Calculated properties

DFT (r2SCAN) gives the Li-Zr-Ir-Ni compound LiZrIrNi in No. 216 (remark: without LO-TO splitting) a top optical phonon of 409 cm-1. r²SCAN+D3(BJ)-ATM gives Zn2CdTe3 in Cmc21 a lowest optical phonon at the zone centre (negative if imaginary) of 35.41 cm⁻¹, a mean electronic relative permittivity of 7.560 and a long-wavelength refractive index (mean over directions) of 2.749. hybrid DFT (HSE06) gives chalcopyrite AgInSe2 in I-42d (+1% biaxial strain in the (110) plane) (remark: without LO-TO splitting) a top optical phonon of 206 cm-1. Measurements on unstrained AgInSe2 (I-42d) find a highest zone-centre phonon of 219 cm⁻¹ (single crystal, polarised far-infrared reflectivity at room temperature). DFT (PBEsol) predicts that the Rh-Sn compound RhSn<sub>2</sub> in No. 225 has a volume of 21.0 Å³/atom. When RhSn2 (I4/mcm) is measured, the volume is 19.25 Å³/atom (diffraction). MS0 gives CsAsF<sub>4</sub> in No. 5 a calculated band gap of 5.11 eV. hybrid DFT (HSE06) gives the Ta-Nb-Mo compound TaNb<sub>2</sub>Mo<sub>5</sub> in No. 139 a lowest optical phonon at the zone centre (negative if imaginary) of 126.4 cm⁻¹. DFT (r2SCAN) gives MgNiTh<sub>2</sub>N<sub>4</sub> (magnesium nickel thorium nitride) in No. 25 a lattice constant a of 3.757 Å, a lattice constant b of 4.175 Å, a lattice constant c of 7.673 Å, a density of 8.322 g/cm³, a mean distance to the nearest neighbour of 2.186 Å and a shortest distance from Th to its first shell of neighbours of 2.282 Å. DFT (r2SCAN) predicts that NiPdP in P-62m has a volume of 12.9 Å³/atom. PET-OMAD-S (machine-learned potential) predicts that CuAu-ordered CuAlSe2 in P-4m2 has a mean lattice thermal conductivity at 300 K of 7.150 W/(m K), a lattice thermal conductivity across the c axis at 300 K of 7.926 W/(m K), a lattice thermal conductivity along the c axis at 300 K of 5.598 W/(m K) and a mean lattice thermal conductivity at 300 K with a single isotope of each element of 7.260 W/(m K). DFT (r2SCAN) gives In<sub>2</sub>GaNSb<sub>2</sub> in No. 156 (-1.5% (11-20) biaxial strain) a Drude plasma energy (mean over directions) of 1.957 eV, a resistivity times mean free path, ρλ (mean over directions) of 66.81 10⁻¹⁶ Ω m², an energy relative to the unstrained cell of 3.703 meV/atom and a mean in-plane stress, positive in tension of -1.644 GPa. hybrid DFT (HSE06) gives Hf<sub>3</sub>MnP<sub>4</sub> (hafnium manganese phosphide) in No. 156 an energy of formation of -0.97 eV/atom. DFT (PBEsol) gives HgSnN<sub>2</sub> (mercury tin nitride) in No. 122 (lattice parameters set to CdSnN<sub>2</sub> values) (remark: without LO-TO splitting) a top optical phonon of 678 cm-1.